DFT results

Heusler TiCo2Sn
functional: DFT (PBEsol)
mean carrier speed at the Fermi energy: 3.092 10⁵ m/s
max. atomic spin moment ms: 1.054 μB
lab value: ordered moment = 1.03 μB (for Co, Moment per Co)

LiScS2 [P3m1], (0001)-plane biaxial strain: +1%
functional: PBE+D3(BJ)
perpendicular strain ε⊥ along the (0001) normal: -1.043 %

NiMoP2 [P63/mmc], -1.2% axial strain in the [0001] direction
functional: MACE-MPA-0 (machine-learned potential)
cell volume per atom: 13.2 Å3/atom

Ti3W3Al2C4 [P-3m1]
functional: DFT (PBE)
remark: without LO-TO splitting
highest Γ-point phonon frequency: 707 cm-1

AlB2-type HfB2
functional: DFT (PBEsol)
wavenumber of the lowest-lying optical phonon at the Brillouin zone centre (negative if imaginary): 451.3 cm-1

Li4TiS4 [I-42m]
functional: optB88-vdW
remark: doubtful: it includes the strain energy of another functional's geometry
enthalpy of formation: -1.52 eV/atom

TaSiC2 [P3m1]
functional: DFT (PBEsol)
mean ρ0 × λ over crystal directions: 13.46 10⁻¹⁶ Ω m²
ab-plane ρ × λ: 14.59 10⁻¹⁶ Ω m²
c-axis resistivity scaling figure of merit (ρ0λ): 11.65 10⁻¹⁶ Ω m²
ν (Hill average): 0.292
longitudinal wave velocity of the polycrystalline aggregate: 6.560 km s⁻¹
transverse elastic wave velocity in the polycrystal: 3.553 km s⁻¹

B2 TaRu
functional: DFT (PBE)
remark: doubtful: the cell is unstable against strain in DFT
elastic stiffness coefficient c11: 125.8 GPa
elastic stiffness coefficient c12: 314.6 GPa
elastic stiffness coefficient c44: 83.23 GPa